Computed values

PBE0 gives Zr2Tc2C3 (space group #12) a ΔHf of -0.62 eV/atom.

r²SCAN predicts that Ca2PaN3 (space group #15) has a ΔHf of -1.68 eV/atom.

r²SCAN+rVV10 gives HgTe (space group #11) (spin polarization neglected) a ΔHf of -0.10 eV/atom. Measurements on HgTe (F-43m) find a formation enthalpy of -33.9 kJ/mol (298 K).

r²SCAN gives Li2Mo3Te4 (space group P-1) a ΔHf of -0.56 eV/atom.

r²SCAN gives Mg11Zn4TiS16 (space group I4/mmm) a ΔHf of -1.40 eV/atom.

r²SCAN+U predicts that BaLa15Ni8O32 (space group #1) has a ΔHf of -2.99 eV/atom.

r²SCAN predicts that Ba2LaCu3O7 (space group Pmmm) has a ΔHf of -2.03 eV/atom.

r²SCAN gives CoSe (space group #160) a ΔHf of -0.17 eV/atom. As measured, CoSe (P63/mmc) has a formation enthalpy of -14.6 kcal/mol (298 K).

r²SCAN predicts that Co2TiSi (space group Fm-3m) has a ΔHf of -0.69 eV/atom. In the lab, it shows a formation enthalpy of -245.6 kJ/mol (powder, 298 K, high-temperature direct synthesis calorimetry).

r²SCAN predicts that Ni2ZnGe (space group #225) has a ΔHf of -0.21 eV/atom.

r²SCAN gives Ti5AlSb3 (space group Pnma) a ΔHf of -0.53 eV/atom.

r²SCAN+rVV10 gives LiAgMg2Pd(PO4)2(SO4) (space group C2/c) a ΔHf of -2.10 eV/atom.

r²SCAN gives perovskite YVO3 (space group #62) a ΔHf of -3.30 eV/atom.

r²SCAN+U+rVV10 predicts that Cu2O (space group #12) has a ΔHf of -0.53 eV/atom. In experiments on Cu2O (cubic, Pn-3m), the formation enthalpy is -168.6 kJ/mol.

LDA predicts that Y16AlSi11 (space group #81) has a ΔHf of -0.74 eV/atom.

PBE0 predicts that CoAlO3 (space group #161) has a ΔHf of -2.23 eV/atom.